DFT results

Crystal & Symmetry & Method & Result & experiment \\
\hline
HfGeTe4 & Cmc21 & HSE06 & computed band gap E$_{g}$ 0.8 eV & band gap 0.6 eV (UV-vis-NIR absorption) \\
Ge6 Mn6 Sc1 & P6/mmm, No. 191 & PBE & max. atomic moment 2.03 μB; μ$_{0M}$ 0.00 T; Fermi-level spin polarization magnitude 0.0 %; min(E$_{non}$-FM) − E$_{FM}$ -5 meV per magnetic atom & ordered moment 2.12 μB (for Mn, 1.5 K, neutron powder diffraction) \\